Compound	Symmetry	System	Functional	Remark	Result	lab value
HfTaNbC3	Imm2	-1.5% uniaxial strain along [100]	LDA	-	density of states within about 0.2 eV of the Fermi level 0.305 states/eV per atom	-
Ga2B2NAs3	Cm, #8	-	PET-OMAD-S (machine-learned potential)	without LO-TO splitting	highest zone-center phonon 710 cm⁻¹	-
LaScS2	P4/mmm, #123	-	r2SCAN+rVV10	-	formation energy -2.18 eV per atom	-
Y2O2Se (yttrium oxyselenide)	P-3m1, #164	+3.6% (0001) biaxial strain	DD-RSH-CAM	-	computed smallest direct gap 4.070 eV	-
Mg2CdP2	P3m1, #156	-	PET-OMAD-S (machine-learned potential)	-	lowest optical phonon at the zone centre (negative if imaginary) 109.7 cm⁻¹	-
AlInNb2O8	P2, #3	-	PBEsol	-	electron effective mass 1.95 electron masses	-
MgSc2HfO6	R3	-	RPA@r2SCAN	-	formation energy -3.63 eV per atom	-
CrPbS2	R-3m, #166	-	PBEsol	-	volume 21.1 Å³ per atom	-
Rb2CaCl2I2	I4/mmm	at 1.5 GPa	LDA	-	computed smallest direct gap 3.928 eV	-
KInSe	Cmcm	-	r2SCAN	-	volume 31.6 Å³ per atom	-
TaTiSi4	Amm2, #38	in the ZrTiSi4 lattice	r2SCAN	-	computed band gap 0.00 eV	-
MgYNi2P2	P-3m1	-	SevenNet-l3i5 (machine-learned potential)	-	lowest optical phonon at the zone centre (negative if imaginary) 108.2 cm⁻¹	-
TiVC2	P-6m2, #187	-	PBEsol	-	bulk modulus 232 GPa	-
HfPd3	Pm-3m, #221	-	r2SCAN	-	density 13.10 g/cm³; mean distance to the nearest neighbour 2.815 Å; lattice constant a 3.981 Å; mean distance from the Hf site to its 12 nearest neighbours 2.815 Å	-
WC-type ZrSe	P-6m2, #187	-	r2SCAN	-	volume 20.1 Å³ per atom	-
ScAuF6	R-3, #148	-	HSE06	doubtful: the result may have an error that comes from the set-up or the analysis	lowest optical phonon at the zone centre (negative if imaginary) -2489 cm⁻¹	-
spinel dimagnesium silicate	-	-	PBEsol+D3(BJ)	-	volume 9.3 Å³ per atom	volume = 9.36 Å³/atom (diffraction)
Ti3Co2Ga	P4/mmm, #123	-	HSE06	-	density of states within about 0.2 eV of the Fermi level 0.503 states/eV per atom	-
GaIn3As4	P-3m1, #164	-	SevenNet-l3i5 (machine-learned potential)	without LO-TO splitting	highest zone-center phonon 119 cm⁻¹	-
Sr4CaTe5	I4/mmm, #139	-	r2SCAN	-	lattice constant a 4.703 Å; lattice constant c 33.19 Å; density 4.653 g/cm³; mean distance to the nearest neighbour 3.283 Å	-
BaSiF6	R-3m	-	DSH	-	computed band gap 13.86 eV	-
AuInSn	P42/mmc	-	PBEsol	-	volume 24.0 Å³ per atom	-
Co3NiGa4Ge4	I-42m, #121	-	r2SCAN	not the ground state	magnetic moment 0.24 μB per atom	-
Mn2NiPt9	P-3m1	+2.4% biaxial strain in the (0001) plane	PET-OMat-S (machine-learned potential)	-	lowest optical phonon at the zone centre (negative if imaginary) 67.85 cm⁻¹	-